Calculated properties

Q: What does LDA give for Y8Pd (space group P-62m) (-2.4% biaxial strain in the (0001) plane)?
A: The near-Fermi-level density of states (DOS, window half-width ≈ 0.2 eV) is 1.251 states/eV per atom.

Q: What does r2SCAN give for AlIn4N4As (space group I-4m2)?
A: The density is 6.238 g/cc, the average distance from each atom to its closest neighbor is 2.156 Å, the unit-cell parameter a is 3.583 Å, the lattice constant c is 25.59 Å and the mean distance d_avg of the 4 nearest atoms from the N site is 2.129 Å.

Task: estimate the PBEsol result for In3Au2Pt6Pd (space group P3m1).
Answer: near-Fermi-level density of states (DOS, window half-width ≈ 0.4 eV) 0.433 states/eV per atom

Task: estimate the WC result for perovskite RuYO3.
Answer: near-Fermi-level density of states (DOS, window half-width ≈ 0.4 eV) 0.625 states/eV per atom, spin polarization near the Fermi level -24.73 % and maximum local spin moment 0.564 μ_B
In experiments on it, the ordered moment is 0.33 μB (for Ru, 1.7 K, neutron powder diffraction).

Q: What does r2SCAN give for ZnNi2Ti3 (space group P4/mmm) (under +0.75% shear between [001] and [110])?
A: The average distance from each atom to its closest neighbor is 2.597 Å, the shortest Ni–neighbor distance in the first coordination shell is 2.573 Å and the longest Ni bond length in the first coordination shell is 3.114 Å.

Task: estimate the PET-OMat-S (machine-learned potential) result for CoTa2W (space group R-3m).
Answer: heat of formation 0.26 eV atom⁻¹

Q: What does LDA give for C4H6N2S3 (space group P2_1/c) (remark: doubtful: it includes the strain energy of another functional's geometry)?
A: The heat of formation is -0.09 eV atom⁻¹.

Q: What does r2SCAN+D3(BJ) give for PdNb2Se6 (space group C2/m) (-0.75% biaxial strain in the (100) plane)?
A: The V/N is 21.6 Å³ per atom.

Q: What does r2SCAN+rVV10 give for Pt3SiGe4 (space group Pm)?
A: The near-Fermi-level density of states (DOS, window half-width ≈ 0.2 eV) is 0.283 states/eV per atom.

Task: estimate the rVV10 result for C12H16CdN2O8 (space group C2/m) (external pressure of 1.5 GPa).
Answer: CBM effective mass 1.83 m0

Task: estimate the PBEsol result for Sn4Se3Te (space group Cmmm) (+1.2% isotropic strain within the (010) plane).
Answer: E_strained − E_unstrained 3.484 meV per atom and mean biaxial stress (tension positive) 1.671 GPa

Task: estimate the GFN1-xTB (tight binding) result for Mo3S5Se (space group R3) (remark: doubtful: it relaxed to a cell whose proportions differ from the given one's by over 8%).
Answer: V/N 19.0 Å³ per atom

Task: estimate the BEEF-vdW result for SnNb3Te6 (space group P6_322).
Answer: calculated bandgap energy 0.00 eV

Task: estimate the MACE-MPA-0 (machine-learned potential) result for AgNiSr2 (space group P6_3/mmc).
Answer: lowest optical-branch frequency at the BZ center (negative for an imaginary mode) 19.26 cm-1

Task: estimate the PBEsol result for Pt2BaP (space group I4_1/amd) (+4.5% isotropic strain within the (110) plane).
Answer: calculated bandgap energy 0.00 eV

Q: What does OFR2 give for Ga2Au2CaSr (space group P-3m1) (uniaxial [0001] strain of -3%)?
A: The V/N is 22.2 Å³ per atom.